Compound	Space group	Case	Functional	Remark	Result	observed
Y2Fe2In	Cmmm	+0.8% biaxial strain in the (010) plane	HSE06 hybrid DFT	-	average DOS within approximately ±0.2 eV of the Fermi level 0.522 states/eV per atom; energy relative to the unstrained structure 1.358 meV/atom; direction-averaged in-plane stress σip (positive for tension) 1.177 GPa	-
tetragonal Cu₂DySi₂	I4/mmm	+2% uniaxial strain along [001]	SevenNet-l3i5 (machine-learned potential)	-	energy relative to the unstrained structure 2.145 meV/atom; uniaxial stress (+ tensile, − compressive) 2.208 GPa	-
n-butane (C₄H₁₀)	-	-	HISS	doubtful	electron effective mass m* 2.02 m0	-
Nb3VS10	Pm	-	DFT (PBEsol)	-	electron effective mass m* 0.88 m0	-
CoRh	P4/nmm	-	DFT (PBEsol)	without LO-TO splitting	highest-frequency Γ mode without LO–TO splitting 257 1/cm	-
monoclinic BaSiTe₃	C2/m	-	DFT (PBEsol)	-	harmonic average of the effective mass of holes over crystal directions 0.325 m0	-
rhombohedral Au₄Sb₂Sr	R-3m	-	HSE06 hybrid DFT	-	theoretical Eg 0.00 eV	-
hexagonal Se₂W	P-6m2	-	DFT-LDA	-	theoretical smallest direct gap 1.484 eV	Se2W (P63/mmc): smallest direct gap 1.69 eV (0 K, reflectance of the A exciton)
rhombohedral Ag₆AsO₈P	R3	-4.5% biaxial strain in the (10-10) plane, other dimensions held	DFT (PBEsol)	-	energy relative to the unstrained structure 32.94 meV/atom; direction-averaged in-plane stress σip (positive for tension) -8.820 GPa	-
orthorhombic GeO₄V	Cmmm	-	r2SCAN meta-GGA	-	calculated density 5.417 g cm⁻³; nearest-neighbor distance averaged over all atoms 1.895 angstrom	-
tetragonal O₇Ru₂Sr₃	-	+2% biaxial strain in the (110) plane, other dimensions held	HISS	-	theoretical Eg 0.00 eV	-
La3NiO	Pm-3m	-	MACE-MPA-0 (machine-learned potential)	-	bulk modulus B0 70 GPa	-
tetragonal Pd₆SbY	P4/mmm	+1.2% uniaxial strain along [001]	r2SCAN meta-GGA	-	average transverse strain -0.429 %	-
AgYIn2I6	R3	-	HSE06 hybrid DFT	-	volume per atom 43.5 Å3/atom	-
rhombohedral SbSc₂Se	R-3m	-3.6% biaxial strain in the (11-20) plane	DFT (PBEsol)	-	average DOS within approximately ±0.2 eV of the Fermi level 0.474 states/eV per atom; mean Fermi speed 4.902 10⁵ m/s; energy relative to the unstrained structure 29.37 meV/atom; direction-averaged in-plane stress σip (positive for tension) -6.311 GPa	-
WNbSSe3	C2/m	-	rev-vdW-DF2	-	average DOS within approximately ±0.4 eV of the Fermi level 0.582 states/eV per atom	-